DFT results

- hexagonal GaTe (P6_3/mmc, #194): DFT-HSE06 computed band gap 0.89 eV [lab value: GaTe (P63/mmc): smallest direct gap = 1.45 eV (film, optical transmission)]
- Ta2V3Ge (P6_3/mmc, #194): DFT-r2SCAN calculated density 10.90 g/cm3, energy relative to competing phases 18 meV per atom, energy of cohesion 5.92 eV atom⁻¹, DOS at E_F 1.14 per eV per atom
- Zn2(BO3)(OH) (P21): DD-RSH-CAM with spin-orbit coupling computed DD-RSH-CAM minimum direct gap minus fundamental gap 0.19 eV
- NbO (Pm-3m, #221): DFT-r2SCAN shear elastic modulus 158 GPa, modulus of elasticity 394 GPa